Within DFT-HSE06, RbPbF3 (space group #62) is found to have a computed least direct gap of 4.58 eV.
As measured, Si2ON2 (Cmc21) has a shear modulus of 100 GPa (ceramic, 99.6% dense) and a Young's modulus of 216.5 GPa (polycrystal, 100% dense, ultrasonic pulse-echo overlap and resonance). Within DFT-PBE, Si2ON2 (space group Cmc21) is found to have a shear modulus of 94 GPa and a Young's modulus of 227 GPa.